DFT results

r²SCAN gives U2Ni3Al [P63/mmc] (remark: doubtful) a VRH shear modulus G of 62.18 GPa, a Hill-averaged Young's modulus of 162.8 GPa, a C11 of 211.1 GPa, a C12 of 83.44 GPa, a C13 of 107.0 GPa and a C33 of 283.2 GPa. r²SCAN predicts that InCuS [R-3m] has an E_f of -0.1 eV/atom. GGA-PBEsol gives SmMn2Sn2 [I4/mmm] an average volume per atom of 22 Å^3/atom. GGA-PBEsol predicts that Ta3Pd [Pm-3n] (remark: without LO-TO splitting) has a highest phonon wavenumber at q = 0 (without LO–TO splitting) of 243 cm⁻¹. HSE06 predicts that LaSc3As4Se4 [Pm] (+0.75% biaxial strain in the (010) plane) has a calculated Eg of 0.4 eV. PET-OMAD-S (machine-learned potential) predicts that MgSbTe2I [C2/m] has an average volume per atom of 32 Å^3/atom. PET-OMAD-S+D3(BJ) (machine-learned potential) gives Sc6WO12 [R-3] (+1.2% biaxial strain in the (0001) plane) an average volume per atom of 11 Å^3/atom. Experimentally, unstrained Sc6WO12 (R-3) has a volume of 11.64 Å³/atom (diffraction). PBEsol+D3(BJ) predicts that rock-salt cesium hydride has an average volume per atom of 29 Å^3/atom. Experimentally, it has a volume of 32.40 Å³/atom (diffraction). r2SCAN+rVV10 gives TiMn4In [F-43m] (remark: doubtful) a density of states within about 0.2 eV of the Fermi energy of 0.517 states/eV per atom, a spin polarization ratio near the Fermi energy of 16.14 % and a highest spin magnetic moment among all atomic sites of 3.672 Bohr magnetons. mBEEF predicts that HfWO4 [P-421m] has a density of states within about 0.4 eV of the Fermi energy of 0.318 states/eV per atom. GGA-PBEsol gives CuAuSn [I4/mmm] (+1.2% uniaxial strain along [100]) a density of states within about 0.2 eV of the Fermi energy of 0.294 states/eV per atom, an E(ε) − E(0) of 0.668 meV/atom and a uniaxial stress σ (positive in tension) of 0.966 GPa. r²SCAN gives Fe [Fm-3m] (+0.5% uniaxial strain along [111]) a density of states within about 0.2 eV of the Fermi energy of 0.801 states/eV per atom, a Fermi velocity averaged over the Fermi surface of 4.496 10⁵ m/s and a spin polarization ratio near the Fermi energy of -66.75 %. HSE06 gives CaCoNiPb2 [P42/mmc] a magnetic moment of 0.4 μ_B/atom. r2SCAN+SOC predicts that Ca2LiAuIn4 [Amm2] (remark: doubtful: it includes the strain energy of another functional's geometry) has an E_f of -0.5 eV/atom. LDA predicts that silicon arsenide [R3m] has an average volume per atom of 22 Å^3/atom. r²SCAN gives CoAgBi6 [R-3] a lowest optical-branch frequency at the BZ center (negative for an imaginary mode) of 31.37 cm⁻¹. LDA predicts that BeTiIrAl [F-43m] has a B0 of 200 GPa. MACE-MPA-0 (machine-learned potential) gives PdAgCuO4 [Imma] a B0 of 91 GPa. HSE06 predicts that InAl5As4P2 [P3m1] has a strong-absorption edge at α = 10 × 10⁴ cm⁻¹ of 3.530 eV, a power reflection coefficient at 589 nm of 24.89 %, an optical constant n at 589 nm of 2.991, an imaginary part of the refractive index at 589 nm of 0.000, an optical constant n at 193 nm of 1.982 and an imaginary part of the refractive index at 193 nm of 2.894. LDA gives WAl8 [I4/mmm] (+1% biaxial strain in the (001) plane) an average volume per atom of 16 Å^3/atom. r²SCAN predicts that SnPtO4 [P2/m] has a B0 of 210 GPa. DD-r2SCANH gives KFeF6 [R-3] a highest spin magnetic moment among all atomic sites of 3.211 Bohr magnetons. GGA-PBEsol predicts that CsLuCl2Br2 [R3m] (at 0.5 GPa) has a direction-averaged hole mass mh (harmonic mean) of 1.735 m_0. r²SCAN predicts that YScTi2V2Ir4 [C222] has an average volume per atom of 18 Å^3/atom.